Calculated properties

[HSE06] defect chalcopyrite magnesium gallium selenide: computed energy band gap = 2.97 eV [lab value: band gap = 2.96 eV (defect chalcopyrite-like, tetragonal, powder, 300 K, UV-Vis-NIR diffuse reflectance)]
[DD-RSH-CAM with spin-orbit coupling] triclinic iodine trichloride in P-1: computed energy band gap = 3.64 eV